formula & symmetry & case & observed & method & remark & result \\
\hline
(001)-oriented Hf2ZrC3 surface & Immm & 4.9 Å slab & - & LDA & - & density of states within about 0.2 eV of the Fermi level 0.517 states/eV per atom \\
(010)-oriented ordered Al0.5Ga0.5As surface & Cm & 4.0 Å slab & - & LDA & - & surface energy 0.68 J/m² \\
AlB2-type CrB2 & P6/mmm & - & ordered moment 0.5 μB (hexagonal C32 (AlB2-type), single crystal, for Cr, neutron scattering) & PBE & - & density of states within about 0.2 eV of the Fermi level 0.868 states/eV per atom; mean Fermi velocity 2.592 10⁵ m/s; spin polarisation near the Fermi level 57.95 %; largest spin moment on one atom 0.735 μB \\
GeBiSbTe4 & R3m & ultrathin sheet, number of layers: 1 & - & optB88-vdW & - & cleavage energy 0.42 J/m² \\
HfNiSi2 & Pmn2_1 & - & - & PBE & - & density of states within about 0.4 eV of the Fermi level 0.306 states/eV per atom \\
(110)-oriented GaVS4 surface & Cmcm & 16.9 Å slab & - & HSE06 & - & calculated smallest direct gap 1.597 eV \\
CoPt2Ni & Pmmm & - & - & PBE & - & net magnetic moment 0.81 μB per atom \\
ordered In0.375Al0.625P & Cm & Ge-for-Al substitution (site 4 of 5), 1 out of 10 & - & LDA & doubtful: it includes the strain energy of another functional's geometry & substitution energy 1.87 eV \\